First-principles data

Q: What does rev-vdW-DF2 give for the elementary step CH₃CH* → CH₃* + CH* on Si-terminated PtSi(011) (b < a < c setting) (remark: not checked against measurements; the surface itself rearranges)?
A: The reaction energy (each species adsorbed separately) is -0.01 eV.

Q: What does transition-state theory on optB88-vdW//r²SCAN+rVV10 give for the reaction Ru(EtCp)2 → C14H17Ru* + H* (by C-H scission, on the surface's metal atoms; Ru(EtCp)2 = bis(ethylcyclopentadienyl)ruthenium) at a full inhibitor layer of thiophene (bound by thiophene → C4H3S* + ½ H2; 3.9 per nm²), less one molecule per cell, on clean TiN(100) (1.78 nm² cell, gas at 10 Pa) (remark: not checked against measurements; from a constrained structure, not a true saddle; with estimated vibrations)?
A: The Arrhenius activation energy of the reaction from the adsorbed state (250 °C) is 1.08 eV, the log10 of the rate constant of the reaction from the adsorbed state in s⁻¹ (250 °C) is 3.1 and the log10 of the reaction probability per collision (250 °C) is -4.6.

Q: What does PBEsol on r²SCAN+rVV10 geometries give for an isolated slab of 6 cation layers cleaved from bulk rutile TiO₂ (P42/mnm) along the (100) plane (in-plane lattice relaxed, with areas as cut, bare) (remark: not checked against measurements)?
A: The surface energy (mean of both faces) is 0.78 J/m2 and the magnitude of the difference between its faces' vacuum levels is 0.01 eV.

Task: estimate the B3LYP-D4/C-PCM result for the intermediate in the aqueous oxidation of the Si-Si bond of SiH(GeH3)(SiH3)-SiH3 (a cluster model of SiGe) by H2O2 (3 further explicit waters, etchant at 1 mol/L, multistep oxidation; at this point: with the bond whole).
Answer: Si-Si distance (bond to the leaving group) 2.361 Å

Q: What does LC-ωPBE-D3(BJ)/SMD//B3LYP-D4 give for wet-chemical oxidation of the Ge–Ge bond in the germanium model Ge(GeH₃)₃-GeH₃ with aqueous H₂O₂ as the oxidant (3 further explicit waters, etchant at 1 mol/L, one-step oxidation) (remark: this method missed its lab check; the change with temperature is unreliable; B3LYP-D4 and ωB97M-V disagree, so the saddle may be misplaced; ωB97M-V's barriers for Ge and SiGe are far above those from measured etch rates)?
A: The log10 of the Eyring rate per bond in s⁻¹ (80 °C, 1 mol/L of etchant) is -19.8.

Task: estimate the RPBE//r²SCAN+rVV10 result for the reaction Al(C2H5)* + 2 F* → Al vacancy + AlF2(C2H5)(g) at a top Al atom (originally bonded to 5 F) on amorphous AlF3 (1.39 nm² cell) (remark: not checked against measurements; one site of one small amorphous model).
Answer: desorption energy of the etch product 2.22 eV

Q: What does DFT-PBEsol give for a one-atom-thick Ni film lattice-matched to Ru(0001) (remark: the added element's arrangement is assumed)?
A: The work function is 4.90 eV.

Task: estimate the HSE06 ΔSCF on r²SCAN+rVV10 geometries result for an N atom (in C5H5N; bonded to 2 C, and to Si of the surface) of reacted pyridine (inserted into a surface Si-Si bond) on silicon (100) surface in the 2×1 reconstruction with one fluorine atom bonded to each dimer atom (coverage 0.85 per nm²) (remark: other products may be lower).
Answer: core-level N 1s binding energy (from the vacuum level of the adsorbate-free surface, calibrated to one measured line) 404.78 eV

Task: estimate the RPBE//rev-vdW-DF2 result for zinc-blende boron phosphide in F-43m, No. 216 (remark: not checked against measurements).
Answer: energy of formation (from α-boron and black phosphorus) -0.42 eV/atom

Q: What does DFT (r2SCAN) give for In substituting for Al (In(Al)) in cubic nickel monoaluminide (NiAl) in Pm-3m, No. 221 (remark: not checked against measurements)?
A: The solution energy (against bulk In and bulk Al) is 1.61 eV.

Q: What does DFT (r2SCAN) give for a Zn atom (with a share of the trapped electrons; neighbours O at 2.01, 2.01 and 2.22 Å; nearest metal Ga at 2.48 Å; 3.75 Å from the defect) at interstitial H (charge -1; as a hydroxyl; nearest metals Ga at 2.4 Å, Ga at 2.5 Å, Zn at 2.8 Å, Ga at 2.9 Å and Ga at 3.1 Å) in InGaZnO₄ in the amorphous phase (remark: not checked against measurements; a learned potential made the glass; metals trap two of the electrons, and in HSE06 such forms are almost never as stable as charge +1; without the cell's charged background, about 0.2 eV higher per unit of positive charge; with the core hole its sign may differ)?
A: The initial-state Zn 1s binding-energy shift (relative to its element's mean in the defect-free film) is 0.59 eV and the initial-state Zn 1s binding-energy shift (relative to the same atom without the defect) is 0.24 eV.

Q: What does r²SCAN+rVV10 give for orthorhombic Pca2₁ ZrO₂ with Ce on 12.5% of cation sites, the dopants ordered in consecutive neighbouring cation planes perpendicular to the polar phase's a axis (stress-free, Zr28Ce4O64 cell, lowest unconstrained path found for polarization reversal in 32 formula units) (remark: not checked against measurements)?
A: The switching barrier is 22.3 meV per formula unit.

Q: What does RPBE//rev-vdW-DF2 give for NH(ads) → H(ads) + N(ads) on RuSi(110) (CsCl type, Ru/Si termination)?
A: The activation barrier from the adsorbed reactant is 1.42 eV.

Q: What does DFT (r2SCAN) give for an O atom (neighbours Ga at 1.83 Å (which has 4 O), Ga at 1.92 Å (4 O), Zn at 2.02 Å (4 O), Zn at 2.03 Å (4 O); 2.63 Å from the defect) at an O vacancy holding two H (charge 0; as two H on metals; the missing O was bonded to 2 Ga and 1 Zn; nearest metals Ga at 1.9 Å, Zn at 1.9 Å, Ga at 2.2 Å, Ga at 2.8 Å and In at 3.6 Å) in amorphous In-Ga-Zn-O (In:Ga:Zn = 2:1:1) (remark: such values missed their lab check; a learned potential made the glass; includes a lasting rearrangement of the glass)?
A: The quadrupole coupling C_Q of ¹⁷O is 2.29 MHz and the field-gradient asymmetry η is 0.83.

Task: estimate the PBEsol on HSE06 geometries result for a P monovacancy (V(P)) in cubic indium phosphide in F-43m, No. 216 (charge +2, spin 1/2, about C3v symmetry, nucleus: P with 4 In at 2.51 to 2.59 Å, 2.51 Å from the atom with the most spin, mean of 3 alike) (remark: this charge is never the stable one; the isotropic part lacks core polarization; in a test radical the isotropic part was over 25% off the all-electron value).
Answer: isotropic ³¹P hyperfine coupling a 3.93 MHz and axial ³¹P hyperfine coupling b (A∥ = a + 2b) 6.57 MHz

Task: estimate the ωB97M-V//r²SCAN+rVV10 result for (3-aminopropyl)triethoxysilane adsorbed on α-cristobalite SiO2(101) with 2.4 OSiMe3 and 2.4 OH per nm² (coverage 0.61 per nm², intact) (remark: not checked against measurements; one of several forms of this termination).
Answer: adsorption energy (negative if bound) -1.47 eV

Task: estimate the r²SCAN+rVV10 result for the reaction In(CH3)3(g) + NH2* → NH(In(CH3)2)* + CH4(g) (exchange with a surface group; the two bonds swap partners) at a surface In atom on otherwise H-terminated InN(0001) (H on three top atoms in four, a neighbouring In bears H, 1.30 nm² cell) (remark: not checked against measurements; the surface rearranged as it relaxed).
Answer: adsorption energy before reaction (negative if bound) -0.63 eV, reaction energy (from the separated reactants to the separated products) -1.23 eV, reaction energy (from the separated reactants to the adsorbed products, before desorption) -1.61 eV and desorption energy of the gaseous product 0.37 eV

Task: estimate the LC-ωPBE-D3(BJ)/SMD//B3LYP-D4 result for Al–O bond cleavage in the Al silicate cluster model [Al(OH)₃-OSi(OH)₃]⁻ by HF₂⁻ in aqueous solution (3 further explicit waters, etchant at 1 mol/L, a path on which the metal first binds the new group) (remark: this method missed its lab check; continuum solvation is poor at so high a charge; includes the metal's uptake of water; the metal may hold too few waters; forms with a further bridge, which can be much lower, were left out).
Answer: Gibbs energy of the reactant complex relative to the separated reactants (25 °C) 7.6 kJ/mol, Gibbs energy of the first transition state relative to the separated reactants (Al-F forms, 25 °C) 39.0 kJ/mol, Gibbs energy of the first intermediate relative to the separated reactants (with the bond whole and a new group other than water on the metal, 25 °C) -19.2 kJ/mol, Gibbs energy of the second transition state relative to the separated reactants (Al-F forms, 25 °C) 4.1 kJ/mol, Gibbs energy of the second intermediate relative to the separated reactants (with the bond whole and a new group other than water on the metal, 25 °C) -12.1 kJ/mol and Gibbs energy of the third transition state relative to the separated reactants (Al-O breaks, 25 °C) 26.2 kJ/mol

Task: estimate the r²SCAN+rVV10//rev-vdW-DF2 result for rutile-type rhodium dioxide (remark: not checked against measurements; open d shells are described poorly without a U).
Answer: energy of formation -1.01 eV/atom
Measurements on it find a formation enthalpy of -244.9 kJ/mol (powder, 298.15 K, solid-state EMF cell).

Task: estimate the optB88-vdW//rev-vdW-DF2 result for Pt(111) with adsorbed N₂H₄ (remark: the same calculation in rev-vdW-DF2 missed its lab check on binding energies).
Answer: harmonic free energy of adsorption at 10 Pa (200 °C) -0.29 eV, harmonic free energy of adsorption at 10 Pa (300 °C) -0.05 eV and harmonic free energy of adsorption at 10 Pa (400 °C) 0.19 eV

Task: estimate the r²SCAN+rVV10 result for Cl2 adsorbed on bare α-Al2O3(0001) (coverage 0.73 per nm², intact) (remark: at best metastable, as a reacted form is lower in r2SCAN+rVV10).
Answer: shortest bond from adsorbate Cl to surface Al 2.36 Å and largest change in Cl-Cl bond length on adsorption 0.079 Å

Task: estimate the B2GP-PLYP-D3(BJ)//ωB97X-D3(BJ) result for the gas-phase dissociation Mo(iPrCp)2 → Mo(iPrCp) + iPrCp (remark: not checked against measurements).
Answer: bond dissociation energy at 0 K 5.84 eV

Task: estimate the r²SCAN on HSE06 geometries result for interstitial H next to interstitial O in monoclinic HfO2 in P21/c (charge 0, spin 1/2, about C1 symmetry, nucleus: O with 3 Hf at 2.03 to 2.11 Å, 2.35 Å from the atom with the most spin) (remark: this charge is never the stable one; in a test radical the isotropic part was over 25% off the all-electron value).
Answer: isotropic ¹⁷O hyperfine coupling a -29.3 MHz and axial ¹⁷O hyperfine coupling b (A∥ = a + 2b) -14.9 MHz

Task: estimate the ωB97M-V//r²SCAN+rVV10 result for the reaction Mg(acac)* + Hacac(g) → Mg(acac)2* + H* (on O) at a top Mg atom (originally bonded to 5 O) on bare MgO(100) (1.41 nm² cell) (remark: not checked against measurements; a state may be metastable; crowded by its periodic images).
Answer: reaction energy of the ligand's uptake -1.34 eV